First-principles data

We ran DFT-r2SCAN on a Ti₃HfN₄(201) slab (Cmmm, #65) and found that its r²SCAN adsorption energy E_ads of molecularly adsorbed NH₃ is -0.92 eV.
We ran DFT-r2SCAN on Ba24HfMo7O48 (P1) and found that its compression modulus is 90 GPa.
We ran DFT-r2SCAN on Hf₃B₂ (P4/mbm, #127) and found that its shear modulus μ is 99 GPa and its modulus of elasticity in tension is 247 GPa.
We ran r²SCAN+rVV10 on In₅Se (C2/m, #12) and found that its D_calc is 6.73 g/cm^3, its cohesive energy (E_coh) is 2.82 eV/atom and its electronic DOS g(EF) is 0.37 per eV per atom.
When TlSr (Pm3̄m, #221) is calculated with r²SCAN+rVV10, the equilibrium crystal shape (ECS) elongation is 1, the flatness of the minimum-surface-energy crystal shape is 1, the Wulff area ratio A_{hkl}/A_total for the dominant form is 58 %, the weighted surface energy γ̄ (Wulff shape) is 0.692 J/m^2, the E_f of a 5 nm nanoparticle is -0.352 eV/atom and the equilibrium morphology sphericity is 0.96.
When GeAs4Te7 (P-3m1) is calculated with DFT-r2SCAN, the total magnetic moment per atom is 0.0 Bohr magnetons per atom.
When Cr2P3 (C2/m) (no spin) is calculated with DFT-r2SCAN, the D_calc is 5.03 g/cm^3, the cohesive energy (E_coh) is 3.78 eV/atom and the electronic DOS g(EF) is 0.28 per eV per atom.
When Ta₄MnC₂S₄ (P2/m, #10) is calculated with r²SCAN+rVV10, the total magnetic moment per atom is 0.0 Bohr magnetons per atom.
When Sc3GeN2 (P63/mmc) is calculated with DFT-HSE06, the D_calc is 4.69 g/cm^3 and the ΔE vs. competing phases is 48 meV/atom.
When Ba₈Zn₇PtC₈O₂₄F₁₆ (Pm, #6) is calculated with DFT-HSE06, the calculated Eg is 3.8 eV.
We ran DFT-r2SCAN on the (211) surface of Y3Ni6Ga2 (Im-3m) (no spin) and found that its surface formation energy is 1.7 J/m^2.
We ran DFT-r2SCAN on Ta₂InBiO₈ (P2/c, #13) and found that its D_calc is 8.85 g/cm^3, its ΔE vs. competing phases is 13 meV/atom and its cohesive energy (E_coh) is 6.13 eV/atom.
When Ga₆Zr₅Hf₅ (Amm2, #38) is calculated with DFT-r2SCAN, the D_calc is 9.18 g/cm^3, the ΔE vs. competing phases is 0 meV/atom, the cohesive energy (E_coh) is 5.39 eV/atom and the electronic DOS g(EF) is 0.71 per eV per atom.
When CdAg₂SiS₄ (I4̄2m, #121) is calculated with DFT-HSE06, the calculated direct gap Eg^dir is 2.28 eV and the calculated band gap with SOC is 2.14 eV. Experiment gives CdAg2SiS4 (Pmn21) a band gap of 2.56 eV (powder, diffuse reflectance).
We ran band alignment in G0W0 (on r²SCAN's bands) on the (110) surface of zinc-blende ZnS (F-43m) and found that its IP (G0W0) is 7.31 eV, its G0W0 electron affinity is 3.54 eV, its one-shot GW hole barrier ΔEv from TiO₂ (rutile) is -0.86 eV, its minimum band offset relative to rutile TiO₂ (G0W0) is -0.86 eV and its G₀W₀ CBM of the lowest-energy facet referenced to the CBM of rutile TiO₂ is 1.25 eV. In the lab, it shows an ionisation energy of 7.5 eV ((110) face, photoemission) and an electron affinity of 3.8 eV ((110) face, photoemission ionisation energy minus band gap).
When Mn₄Sr₇O₁₅ (P2₁/c, #14) is calculated with r²SCAN+U, the largest atomic magnetic moment is 2.49 Bohr magnetons, the magnetic polarization J is 0.00 T and the energy gain of the FM state over the most stable alternative spin configuration is -25 meV per magnetic atom.